Measurements on Na2SeO3 (P21/c) find a volume of 14.03 Å³/atom (293 K, diffraction).
Task: estimate the r²SCAN+rVV10 result for Na2SeO3 (space group P21/c).
Answer: cell volume per atom 13.4 A^3/atom

Q: What does r2SCAN give for W3Si2O13 (space group R-3)?
A: The clamped-ion dielectric permittivity ε(∞) is 4.51, the lowest zone-center optical phonon frequency is -156 cm^-1, the wavenumber of the highest vibrational mode at the Brillouin zone center with TO–LO splitting is 1280 cm^-1, the maximum principal value of the tungsten Born effective charge tensor is 11.84 e and the greatest of the three principal refractive indices is 2.23.

Q: What does r2SCAN give for MgGeF6 (space group R-3)?
A: The shear elastic modulus is 40 GPa and the E-modulus is 83 GPa.

Task: estimate the DD-r²SCANH with spin-orbit coupling result for ZnBe3Te4 (space group I-42m).
Answer: DD-r²SCANH Eg(min. direct) − Eg(fundamental) 0.00 eV